First-principles data

| Compound | Symmetry | experiment | Functional | Remark | Formation energy [eV/atom] |
|---|---|---|---|---|---|
| orthorhombic CeCuGdO4 | Cmcm | - | MACE-MPA-0 (machine-learned potential) | - | -2.8 |
| trigonal CdPbSeTe | P3m1 | - | DFT-PBE | - | -0.4 |
| orthorhombic I2SbSe16Ta3 | F222 | - | DFT-PBE | doubtful: it includes the strain energy of another functional's geometry | -0.3 |
| monoclinic GeNi4Si3 | Pm | - | PET-OMat-S (machine-learned potential) | - | -0.4 |
| GeS2 | P42/mnm | GeS2 (P21/c): formation enthalpy = -0.431 eV per atom (at 298 K, by fluorine bomb calorimetry) | PET-OMAD-S (machine-learned potential) | - | -0.1 |
| orthorhombic LiNOSn | Pca21 | - | DFT-PBEsol | - | -1.0 |
| orthorhombic Co2Si3Sm3 | Cmcm | - | DFT-PBE | - | -0.7 |
| orthorhombic antimony trisulfide | Pnma | formation enthalpy = -36 kcal/mol (298 K) | r2SCAN+D3(BJ) | doubtful: it includes the strain energy of another functional's geometry | -0.4 |
| tetragonal PbSb2Te4 | I-4m2 | - | TPSS | doubtful: it includes the strain energy of another functional's geometry | -0.1 |
| TlGaTe2 | I4/mcm | - | DFT (LDA) | doubtful: it includes the strain energy of another functional's geometry | 0.0 |
| C15 Mg2La | Fd-3m | - | DFT-PBE | - | -0.1 |
| tetragonal CoFe2Ni | P4/mmm | - | MACE-MPA-0 (machine-learned potential) | doubtful: it relaxed to a cell whose proportions differ from the given one's by over 8% | 0.0 |
| orthorhombic P4Re2TaW | Amm2 | - | DFT-r2SCAN | - | -0.4 |
| Y2GaAlN4 | P3m1 | - | MACE-MPA-0 (machine-learned potential) | - | -1.1 |
| rhombohedral Ti3W | R-3m | - | r2SCAN+rVV10 | doubtful: it includes the strain energy of another functional's geometry | 0.1 |
| Fe6PtPd5 | P4/mmm | - | MACE-MPA-0 (machine-learned potential) | - | -0.1 |
| hexagonal Ba2CsI2P | P-6m2 | - | LAK | - | -1.7 |
| monoclinic S6SeSn4Te | Pm | - | PBE+D3(BJ) | - | -0.4 |
| tetragonal CaCdS8Zn6 | P-42m | - | DFT (LDA) | - | -1.0 |
| monoclinic O7SeVZn2 | P21 | - | PBE+U | - | -1.7 |
| monoclinic AlAs2Ga5P4 | Cm | - | PET-OMat-S+D3(BJ) (machine-learned potential) | - | -0.4 |
| rhombohedral AlIn2N5Sc2 | R3m | - | revPBE | doubtful: it includes the strain energy of another functional's geometry | -0.8 |
| Fe2CoMn | Cmcm | - | DFT-PBEsol | - | -0.1 |
| PtAu4 | Im-3m | - | DFT-r2SCAN | - | 0.4 |
| Li2TaNbO6 | C2/m | - | DFT-PBE | doubtful: it includes the strain energy of another functional's geometry | -2.6 |
| rhombohedral AlAs2In4P3 | R3m | - | DFT-PBE | - | -0.3 |
| monoclinic As5Ga3In2 | C2 | - | SevenNet-l3i5 (machine-learned potential) | - | -0.3 |
| orthorhombic Ge2HfTi | Pmma | - | DFT-PBEsol | - | -0.5 |
| SrCuP | P63/mmc | - | DFT-r2SCAN | doubtful: it includes the strain energy of another functional's geometry | -0.9 |
| orthorhombic Hf2MoSi8W | Cmm2 | - | DFT-r2SCAN | - | -0.3 |
| orthorhombic Al6As6GaSb | Imm2 | - | DFT-PBE | - | -0.4 |
| tetragonal AlSi3Ti4 | I4/mmm | - | DFT-PBE | doubtful: it includes the strain energy of another functional's geometry | -0.5 |